{"compound": "Fe4Si3Ge3", "space_group": "C222", "system": "+0.75% uniaxial strain along [001]", "method": "DFT (PBEsol)", "remark": "doubtful: the gap is so narrow that the bands may be crossed or inverted", "calculated energy band gap [eV]": 0.13}
{"compound": "Nb3SnS5Se3", "space_group": "P3m1", "system": "at 2 GPa", "method": "r2SCAN+rVV10", "lattice parameter a [Å]": 3.488, "c [Å]": 23.38, "ρ [g cm⁻³]": 5.357, "avg. NN distance rNN [Å]": 2.533, "d_min(S–first shell) [Å]": 2.482, "longest S–X distance (X = first-shell neighbor) [Å]": 2.494}
{"compound": "Ti4Pd4AgAu3", "space_group": "Imm2", "method": "PET-OMat-S (machine-learned potential)", "E_f [eV per atom]": -0.54}
{"compound": "PdCo2Sn2", "space_group": "Pmma", "method": "MACE-MPA-0 (machine-learned potential)", "remark": "without LO-TO splitting", "highest Γ-point phonon frequency [cm⁻¹]": 229}
{"compound": "ordered Rb2MgSn0.5Si0.5", "space_group": "Amm2", "method": "evGW@r2SCAN", "calculated smallest direct gap [eV]": 0.931}
{"compound": "orthorhombic HgO", "system": "-0.75% strain applied along the [100] axis", "observed": "unstrained HgO (Pnma): band gap = 1.9 eV (powder)", "method": "rev-vdW-DF2", "calculated energy band gap [eV]": 1.06}
{"compound": "Sn3Ge5S8", "space_group": "Cm", "system": "Cm order with 12% unlike pairs", "method": "DFT (PBEsol)", "cell volume per atom [A^3/atom]": 20.9}
{"compound": "Nb2O5", "space_group": "Pmma", "observed": "Nb2O5 (orthorhombic, Pbam): band gap = 3.5 eV", "method": "DFT (PBEsol)", "calculated smallest direct gap [eV]": 2.034}
{"compound": "CuNbO3", "space_group": "R-3", "system": "using the MnNbO3 cell parameters", "observed": "unstrained CuNbO3 (C2/m): band gap = 2.0 eV (approximate value)", "method": "HSE06 hybrid DFT", "calculated energy band gap [eV]": 2.40}
{"compound": "Li4H16PN3C4O12", "space_group": "P1", "method": "HISS", "calculated energy band gap [eV]": 8.05}
{"compound": "C9H5F3MoO3", "space_group": "P1", "system": "at 8 GPa", "method": "rVV10", "remark": "doubtful", "mh* (harmonic average over directions) [m₀]": 5.000}
{"compound": "ordered ZnSe0.5Te0.5", "space_group": "R3m", "method": "Stillinger-Weber (force field)", "bulk modulus [GPa]": 74}